Computed values

With GW (G0W0 from r²SCAN), we obtain for γ-InSe (-2.4% isotropic strain within the (10-10) plane) a computed band gap E<sub>g</sub> of 1.3 eV. When unstrained InSe (R3m) is measured, the band gap is 1.35 eV (at an unstated temperature, from exciton peaks in transmission). With DFT-PBEsol, we obtain for Pd<sub>5</sub>Mn<sub>2</sub>Sb in I4/mmm, No. 139 (remark: not the ground state) a density of states within about 0.2 eV of the Fermi energy of 0.514 states/eV per atom, a degree of spin polarisation around E<sub>F</sub> of -0.25 %, an arithmetic mean of the Voigt and Reuss shear moduli of 53.91 GPa, an E<sub>Hill</sub> of 145.8 GPa, an elastic tensor component C<sub>11</sub> of 217.9 GPa and an elastic tensor component C<sub>12</sub> of 132.4 GPa.